DFT results

According to GGA-PBEsol, cubic AgW (Pm-3m) (at 6 GPa) has a volume of 16 Å³ per atom.

According to PET-OMAD-S (machine-learned potential), Sn3Zn3Se5Te (P4mm) has a volume of 23 Å³ per atom.

At the GGA-PBEsol level, TlKIn2O2 (Cm) shows a volume of 22 Å³ per atom.

According to SevenNet-l3i5 (machine-learned potential), vacancy-ordered double perovskite Br6Rb2Se has a volume of 36 Å³ per atom.

At the vdW-DF2 level, kesterite-type Cu2GeTe4Zn (at 3 GPa) shows a volume of 29 Å³ per atom.

At the r²SCAN level, monoclinic Ag2Ba2S5U (C2/m) shows a volume of 26 Å³ per atom.

At the PET-OMat-S (machine-learned potential) level, rhombohedral Cu2InRhSc4 (R-3m) shows a volume of 19 Å³ per atom.

At the HSE level, BaCaTaNbO6 (F-43m) shows a volume of 13 Å³ per atom.

According to PET-OMat-S (machine-learned potential), Mn2Rh3Sb (P-3m1) has a volume of 15 Å³ per atom.

According to rev-vdW-DF2, 2H-NbS2 (P63/mmc) (+2% uniaxial strain along [11-20]) has a volume of 19 Å³ per atom.

At the SOGGA level, orthorhombic Pd5V (Cmmm) (-2.4% biaxial strain in the (100) plane) shows a volume of 14 Å³ per atom.

At the r²SCAN level, orthorhombic Nb5Pb (Cmmm) (-1% biaxial strain in the (010) plane) shows a volume of 19 Å³ per atom.

According to HSE06+D3, monoclinic ordered HfSe1.25S0.75 (Pm) (Pm order with 46% unlike pairs) has a volume of 25 Å³ per atom.

At the SOGGA level, tetragonal Ag12CuIn3 (P4/mmm) shows a volume of 17 Å³ per atom.

According to r²SCAN+D3(BJ)-ATM, rhombohedral Ge2O6SrZn (R-3) has a volume of 13 Å³ per atom.

At the r²SCAN+rVV10 level, rhombohedral Ge6Se3SnTe4 (R3m) (+1.5% biaxial strain in the (0001) plane) shows a volume of 26 Å³ per atom.

According to PET-OMat-S (machine-learned potential), trigonal CMn6N2 (P-31m) (at 10 GPa) has a volume of 9 Å³ per atom.

At the MS-PBEl level, hexagonal AlAuTi (P6_3/mmc) (+1.5% biaxial strain in the (10-10) plane) shows a volume of 17 Å³ per atom.

According to MS1, rhombohedral ordered Ga0.6Al0.4P0.8As0.2 (R3m) (+1% biaxial strain in the (0001) plane) has a volume of 21 Å³ per atom.

According to GGA-PBEsol, monoclinic CsO8S2V (C2/m) has a volume of 15 Å³ per atom.

According to r²SCAN, monoclinic Al4Ni7Y (Pm) has a volume of 13 Å³ per atom.

At the PET-MAD-S 1.6 (machine-learned potential) level, rhombohedral Al2Ga2N3P (R3m) (-1% biaxial strain in the (0001) plane) shows a volume of 13 Å³ per atom.

At the SevenNet-0+D3(BJ) (machine-learned potential) level, triclinic C8H10INO (P-1) shows a volume of 10 Å³ per atom.

At the LDA level, D019 Fe3Ga (-1% uniaxial strain along [0001]) shows a volume of 11 Å³ per atom. In experiments on unstrained Fe3Ga (Pm-3m), the volume is 12.45 Å³/atom (diffraction).